CsTlZrF6 (P312) by DFT-r2SCAN → mean atomic volume 23.8 Å³/atom
BaPd2SnSb (P4/nmm) by DFT-r2SCAN → mean atomic volume 24.7 Å³/atom
monoclinic Pd-Au-Bi compound Pd6AuBi2 (C2/m, monoclinic) by DFT-r2SCAN → mean atomic volume 17.5 Å³/atom
rhombohedral potassium sodium praseodymium chloride KNa2PrCl6 (R3, rhombohedral) by r2SCAN+rVV10 → mean atomic volume 28.3 Å³/atom
tetragonal Ni-Pt-Ag compound Ni2Pt9Ag (P4/mmm, tetragonal) by DFT-r2SCAN → mean atomic volume 14.7 Å³/atom
monoclinic Al2Si2O7 (C2/m, monoclinic) by DFT-r2SCAN → mean atomic volume 9.8 Å³/atom
Ag2Ga13 (R-3m) by DFT-r2SCAN → mean atomic volume 19.2 Å³/atom
VCoNi14 (Amm2) by DFT-r2SCAN → mean atomic volume 10.7 Å³/atom
orthorhombic Ag(NH3)2F·2NH3 (Pnna, orthorhombic) by r2SCAN+rVV10 → mean atomic volume 8.3 Å³/atom
tetragonal yttrium rhodium gallium germanide Y2Rh4GaGe3 (P-4m2, tetragonal) by DFT-r2SCAN → mean atomic volume 17.5 Å³/atom
FeRhPd2 (P4mm) by DFT-r2SCAN → mean atomic volume 14.2 Å³/atom
KCuSbBr6 (C2) by r2SCAN+U+rVV10 → mean atomic volume 32.7 Å³/atom
rhombohedral cobalt neptunium fluoride CoNpF6 (R-3m, rhombohedral) by r2SCAN+U → mean atomic volume 18.5 Å³/atom
triclinic lutetium iron oxide LuFe2O4 (P1, triclinic) by r2SCAN+U → mean atomic volume 12.3 Å³/atom; vs experiment: LuFe2O4 (R-3m): volume = 12.34 Å³/atom (diffraction)
Rb2CuAgH4 (Fddd) by DFT-r2SCAN → mean atomic volume 19.0 Å³/atom
triclinic Cd(SH)2 (P-1, triclinic) by r2SCAN+rVV10 → mean atomic volume 18.3 Å³/atom